Simulation summary

Compound & Space group & Case & Method & Remark & Result & lab value \\
\hline
CrMgRbCl$_{6}$ & #149 & treated as non-magnetic & DFT (r2SCAN) & - & energy relative to the FM-initialized state 2976 meV per Cr atom & - \\
ZnLu$_{2}$Ge$_{2}$ & #71 & - & optPBE-vdW & - & ΔE$_{f}$ -0.57 eV/atom & - \\
Ni$_{5}$Co$_{7}$ & #25 & - & N12 & doubtful: it includes the strain energy of another functional's geometry & ΔE$_{f}$ 0.01 eV/atom & - \\
ZnHg$_{2}$SSe$_{2}$ & #36 & - & DFT (r2SCAN) & - & atomic volume 25.9 Å³/atom & - \\
Mg2LaTaO6 & R-3 & at 5 GPa & DFT (r2SCAN) & - & calculated band gap 4.87 eV & - \\
MgV2O4 & Cmcm & spins ferromagnetic & DFT (r2SCAN) & - & atomic volume 9.6 Å³/atom & MgV2O4 (Fd-3m): volume 10.66 Å³/atom (diffraction) \\
ZnCu$_{2}$GeS$_{2}$Se$_{2}$ & #42 & - & r2SCAN0 & - & atomic volume 20.1 Å³/atom & - \\
Be$_{4}$NaSb$_{3}$ & #166 & - & DFT (r2SCAN) & - & ΔE$_{f}$ 0.07 eV/atom & - \\
AgAuEr & #107 & - & WC & - & calculated band gap 0.00 eV & - \\
SnGe$_{6}$Se$_{3}$Te$_{4}$ & #160 & +1.5% (0001) biaxial strain, out-of-plane dimension fixed & r2SCAN+rVV10 & doubtful: the result may have an error that comes from the set-up or the analysis & electron effective mass 0.28 mₑ & - \\
HgSr$_{2}$Ge & #221 & - & hybrid DFT (HSE06) & doubtful: it includes the strain energy of another functional's geometry & ΔE relative to the Fm-3m configuration -26.54 meV/atom & - \\
Ni$_{2}$CoSi$_{6}$ & #139 & - & DFT (PBEsol) & - & atomic volume 12.7 Å³/atom & - \\
PtCoSi & #194 & - & revTPSS & doubtful: it includes the strain energy of another functional's geometry & ΔE$_{f}$ -0.49 eV/atom & - \\
ordered Mg$_{0.5}$Cd$_{0.5}$Te & #31 & - & MN15 & - & calculated band gap 3.17 eV & - \\
Cd$_{3}$SiS$_{2}$F$_{6}$ & #164 & - & DD-r2SCANH & - & calculated minimum direct energy gap 5.276 eV & - \\
PtLuLiGe & #216 & - & DFT (r2SCAN) & - & direction-averaged hole mass m$_{h}$ (harmonic mean) 0.192 mₑ; Hill shear modulus 45.38 GPa; VRH Young's modulus 120.1 GPa; C11 149.1 GPa; C12 95.21 GPa & - \\
ZrSr$_{5}$BaO$_{8}$ & #71 & - & hybrid DFT (HSE06) & - & calculated band gap 4.85 eV & - \\
BiSb$_{3}$S$_{3}$Te$_{3}$ & #44 & - & hybrid DFT (HSE06) & - & calculated band gap 0.00 eV & - \\
Cr$_{3}$Sr$_{2}$O$_{3}$S$_{2}$ & #55 & - & DFT (r2SCAN) & - & calculated band gap 0.00 eV & - \\
AlGa3S4Cl4 & Cm & - & HSE06+D3 & - & electron effective mass 0.43 mₑ & - \\
LaGeNbO$_{6}$ & #163 & - & TM & - & electron effective mass 1.18 mₑ & - \\
C18H14O2Se2 & P-1 & +1.5% biaxial strain in the (010) plane & DFT (LDA) & - & calculated band gap 0.72 eV & - \\
LaLuO$_{3}$ (lanthanum lutetium oxide) & #13 & - & HISS & - & calculated minimum direct energy gap 6.104 eV & LaLuO3 (perovskite, Pnma): optical gap 5.6 eV \\
Ge2TeSe6 & C2/m & +1.6% biaxial strain in the (010) plane & r2SCAN+rVV10 & - & distance from tellurium to the furthest atom in its first coordination sphere 2.805 Å; lattice strain perpendicular to the (010) planes -0.678 % & - \\